When Co2PdSe4 (C2/m) is calculated with DFT (r2SCAN), the incompressibility is 91 GPa.

When AgCNS (Pnnm) is calculated with GW (G0W0 from r²SCAN), the calculated largest energy gap near the Fermi level is 3.701 eV and the calculated electronic gap between occupied and empty levels is 3.701 eV. In the lab, AgCNS (C2/c) shows a band gap of 3.4 eV (powder, nanostructure, diffuse reflectance).

When the indium selenide In₈Se (I4/mmm) is calculated with PET-OMAD-S (machine-learned potential) (remark: doubtful: the cell is unstable against strain in DFT), the second-order elastic constant C11 is 34.04 GPa, the second-order elastic constant C12 is 44.13 GPa, the second-order elastic constant C13 is 33.74 GPa, the second-order elastic constant C33 is 46.29 GPa and the second-order elastic constant C44 is 8.62 GPa.

We ran HISS on an intermetallic Co₃Cu(11-20) slab (R-3m) (7.4 Å slab) (remark: doubtful: the cells may be in different spin or electronic states, so their differences needn't come from the stated change) and found that its net magnetic moment μ is 1.53 μB/atom.

When intermetallic HfTaMn₂ (P4/mmm) is calculated with MACE-MPA-0 (machine-learned potential), the lowest q = 0 optical phonon frequency ν_opt (minus sign if imaginary) is 89.38 1/cm.

When the Te_{Mn}⁰ defect in rubidium copper manganese telluride RbCuMnTe₂ (Imm2) (relative to the pure elements, supercell of 30 atoms) is calculated with SOGGA (remark: doubtful: it includes the strain energy of another functional's geometry), the formation enthalpy is 1.57 eV.

We ran DFT (r2SCAN) on the tungsten molybdenum germanide WMo₂Ge₆ (Immm) and found that its a-axis lattice constant is 3.320 Å, its b-axis lattice constant is 8.185 Å, its c-axis length is 9.966 Å, its theoretical density is 9.951 g/cm³, its mean nearest-neighbour distance is 2.664 Å and its min. internuclear distance is 2.646 Å.

We ran DFT (PBEsol) on a (11-20) slab of magnesium nickel phosphide MgNi₄P₂ (R-3m) (5.6 Å slab) and found that its D(E) averaged from about 0.2 eV below to about 0.2 eV above EF is 0.583 states/eV per atom.

When Y₅LaPSb₅ (Cm) is calculated with DFT (r2SCAN), the D(E) averaged from about 0.4 eV below to about 0.4 eV above EF is 0.129 states/eV per atom and the ΔH_mix relative to La₆PSb₅ (C2/m) and Y₆PSb₅ (C2/m) is 6.346 meV per atom.

We ran DFT (PBEsol) on Ag substituting for Cu (site 1 of 3) in CoCu6 (R-3m) (16.7% Ag) and found that its D(E) averaged from about 0.4 eV below to about 0.4 eV above EF is 0.520 states/eV per atom, its near-EF spin polarization is -39.70 %, its net spin magnetic moment per cell is 1.578 μ_B and its largest local magnetic moment (spin contribution) is 1.620 μ_B.

When Ge5Si2C9 (Pm) is calculated with hybrid DFT (HSE06), the D(E) averaged from about 0.4 eV below to about 0.4 eV above EF is 0.067 states/eV per atom.

We ran DFT-LDA on a (10-10) slab of scandium iridium arsenide Sc₆IrAs₂ (P-62m) (6.3 Å slab) and found that its D(E) averaged from about 0.2 eV below to about 0.2 eV above EF is 1.118 states/eV per atom.